tetragonal Zn$_{2}$TeS (space group P$\bar{4}$m2); r2SCAN+rVV10; cell volume per atom: 23.5 Å³ per atom
orthorhombic AuNi$_{2}$Fe (space group Pmc2$_{1}$); r2SCAN meta-GGA; cell volume per atom: 12.7 Å³ per atom
monoclinic AgMg$_{3}$Sb$_{3}$ (space group Cm); r2SCAN+rVV10; cell volume per atom: 25.1 Å³ per atom
monoclinic Cr$_{2}$Ge (space group C2/m); r2SCAN meta-GGA; cell volume per atom: 14.7 Å³ per atom
orthorhombic Cr$_{4}$CH$_{2}$ (space group Pbam); r2SCAN meta-GGA; cell volume per atom: 8.8 Å³ per atom
CsCl-type NiTi; r2SCAN meta-GGA; cell volume per atom: 13.3 Å³ per atom; vs lab value: NiTi (P21/m): volume 13.70 Å³/atom (diffraction)
hexagonal Mn$_{5}$Si$_{3}$B (space group P6$_{3}$/mcm); r2SCAN meta-GGA; cell volume per atom: 11.4 Å³ per atom
triclinic RuSiO$_{6}$ (space group P$\bar{1}$); r2SCAN+rVV10; cell volume per atom: 14.3 Å³ per atom
orthorhombic SnZr$_{2}$O$_{6}$ (space group Pbcn); r2SCAN+rVV10; cell volume per atom: 12.1 Å³ per atom
MoFe4Ir7 (space group R3m); r2SCAN meta-GGA; cell volume per atom: 13.7 Å³ per atom
rhombohedral Zr$_{3}$O$_{5}$Se (space group R$\bar{3}$m); r2SCAN+rVV10; cell volume per atom: 13.2 Å³ per atom
monoclinic MoIrO$_{5}$ (space group P2$_{1}$/c); r2SCAN+rVV10; cell volume per atom: 11.3 Å³ per atom
orthorhombic Ga$_{3}$Zn$_{2}$Ge$_{5}$ (space group Pmma); r2SCAN meta-GGA; cell volume per atom: 19.7 Å³ per atom
Bi2NiHfO6 (space group P21/m); r2SCAN+U+rVV10; cell volume per atom: 12.8 Å³ per atom
YMgCu4 (space group P63mc); r2SCAN meta-GGA; cell volume per atom: 15.3 Å³ per atom
orthorhombic GaAuBaSe$_{3}$ (space group C222$_{1}$); r2SCAN meta-GGA; cell volume per atom: 28.3 Å³ per atom
SnMo3SiN5 (space group P-31m); r2SCAN+rVV10; cell volume per atom: 12.2 Å³ per atom
cubic Fe$_{5}$GeO$_{8}$ (space group F$\bar{4}$3m); r2SCAN meta-GGA; cell volume per atom: 10.5 Å³ per atom
triclinic AuV$_{2}$Ge (space group P$\bar{1}$); r2SCAN meta-GGA; cell volume per atom: 15.0 Å³ per atom
monoclinic ZrInMgN$_{3}$ (space group P2/c); r2SCAN meta-GGA; cell volume per atom: 11.8 Å³ per atom
triclinic BiY$_{4}$LaO$_{10}$ (space group P$\bar{1}$), spin-unpolarized; r2SCAN+rVV10; cell volume per atom: 14.5 Å³ per atom
trigonal V$_{2}$Sc$_{4}$O$_{9}$ (space group P$\bar{3}$c1); HSE06 hybrid DFT; cell volume per atom: 11.1 Å³ per atom
monoclinic CrFeCuAgO$_{4}$ (space group P2/m); r2SCAN+U; cell volume per atom: 11.7 Å³ per atom
Ge5Te3 (space group R3m); r2SCAN+rVV10; cell volume per atom: 25.7 Å³ per atom
triclinic RuAg$_{4}$O$_{5}$ (space group P$\bar{1}$); r2SCAN meta-GGA; cell volume per atom: 13.6 Å³ per atom
orthorhombic Al$_{2}$GeO$_{5}$ (space group Cmcm); HSE06 hybrid DFT; cell volume per atom: 9.8 Å³ per atom
orthorhombic LaSi$_{2}$N$_{3}$ (space group Pnma), spin-unpolarized; r2SCAN meta-GGA; cell volume per atom: 13.9 Å³ per atom
monoclinic Ga$_{2}$PtCaO$_{5}$ (space group P2$_{1}$/m); r2SCAN meta-GGA; cell volume per atom: 12.1 Å³ per atom
tetragonal TiZnN$_{2}$ (space group P$\bar{4}$m2); r2SCAN meta-GGA; cell volume per atom: 11.9 Å³ per atom
rhombohedral WPt$_{2}$O$_{5}$ (space group R$\bar{3}$m); r2SCAN meta-GGA; cell volume per atom: 15.5 Å³ per atom
WMo3N6 (space group Cmcm); r2SCAN meta-GGA; cell volume per atom: 10.7 Å³ per atom
Co10Ge3Si3 (space group P-62m); r2SCAN meta-GGA; cell volume per atom: 11.5 Å³ per atom